compound; space group; case; method; remark; theoretical band gap [eV]; experiment
anatase-type SnO2; I4_1/amd; -1% uniaxial deformation along [110]; GW (G₀W₀@PBE); -; 3.15; SnO2 (P42/mnm): band gap 3.5 eV (n-type electrode)
scheelite-type ReNaO4; -; -; LAK; doubtful: the result may have an error that comes from the set-up or the analysis; 2.46; -
Ga2Ge2Se2S3; P3m1; lattice fixed to that of Sc2Ge2Se2S3; DFT (LDA); -; 0.00; -
SnSSe; Cm; -; vdW-DF-cx; -; 0.53; SnSSe (alloy, P-3m1): band gap 1.59 eV (nanostructure, diffuse reflectance)
ordered SnS0.5Se0.25Te0.25; Pm; (100) in-plane biaxial strain of -0.5%; PBE0@PBE; -; 1.37; -
TaS2; -; 2D sheet, in-plane ε_xx = ε_yy = +0.75%; revPBE+SOC; -; 0.00; -
Sn3S2Se4; -; 2D sheet; DFT (r2SCAN); -; 1.21; -
cubic SrTiO3; Pm-3m; -1% uniaxial strain along [001]; DFT (PBEsol); -; 1.80; unstrained SrTiO3 (cubic perovskite, Pm-3m): band gap 3.3 eV (indirect, approximate)
AgCuBr2; P-4m2; -; r2SCAN+D3(BJ); -; 1.09; -
Fe4CoPd5; P4/mmm; -; DFT (r2SCAN); -; 0.00; -
Nb4BCP2; P-3m1; -; DFT (PBEsol); -; 0.00; -
W2MgCaS8; I-4; -; DFT (PBEsol); -; 0.35; -
Au3Y3Sb4; I-43d; (001) in-plane biaxial strain of +1.2%; HSE06@PBE; -; 0.94; -
Al6Ru3Ti; Amm2; (010) in-plane biaxial strain of +2%; PBE+rVV10L; -; 0.00; -
ordered SnGe1.5Si0.5N4; Cm; +2.4% uniaxial deformation along [001], cell otherwise fixed; DFT (r2SCAN); -; 1.22; -
Co4Fe; C2/m; -; optB88-vdW; -; 0.00; -
AlBSb2; P3m1; -; WC; -; 0.00; -
GaAlN2; P3m1; +0.5% biaxial strain in the (0001) plane; PW91; -; 2.86; -
CuLi4AsF3; P6/mmm; +1.5% uniaxial deformation along [0001]; DFT (LDA); -; 0.00; -
Cs2YAsSe; P-6m2; +2% biaxial strain in the (0001) plane; DFT (PBE); -; 0.17; -
MoReS2Te2; P3m1; (0001) in-plane biaxial strain of -1%; DFT (r2SCAN); -; 0.00; -
TiO2(B); -; (001) in-plane biaxial strain of +1.6%; DFT (PBEsol); -; 2.74; TiO2 (TiO2 (B), C2/m): band gap 3.0 eV (n-type)
TiGeSi2N4O2; P1; +2.4% uniaxial deformation along [010], cell otherwise fixed; DFT (LDA); -; 2.49; -
ordered Ga0.75Al0.25Sb; P3m1; +2.25% shear deformation between [1-100] and [11-20]; DFT (r2SCAN); -; 0.35; -
rhombohedral SbI3; R-3; -; PBE+D3; -; 2.00; band gap 2.2 eV
ordered Zr0.5Ti0.5O2; P-4m2; under an applied pressure of 5 GPa; r2SCAN0; -; 5.01; Zr0.5Ti0.5O2 (alloy, Pbcn) at ambient pressure: band gap 3.65 eV (diffuse reflectance at room temperature)
ordered LiTa0.5Nb0.5O3; R3; -; HSE06@PBE; -; 5.51; -
Sc3InN4; P-43m; -; DFT (PBEsol); -; 2.09; -
AlSb; F-43m; -; hybrid DFT (HSE06); -; 1.74; band gap 1.6 eV (300 K)
FeRuS4; P2/m; (010) in-plane biaxial strain of +0.5%; GW (G₀W₀@PBEsol); -; 0.60; -
BiAgO3; R-3; +2.4% uniaxial deformation along [0001]; DFT (r2SCAN); -; 0.00; unstrained BiAgO3 (R-3): optical gap 0.87 eV (diffuse reflectance)
ordered Ba0.5Sr0.5TiO3; Fm-3m; (001) in-plane biaxial strain of +1.5%; PBE0; -; 3.85; Ba0.5Sr0.5TiO3 (alloy, Pm-3m): optical gap 3.2 eV (film, spin-coated at 8000 rpm on Si, annealed at 850 C, Tauc plot from reflectance)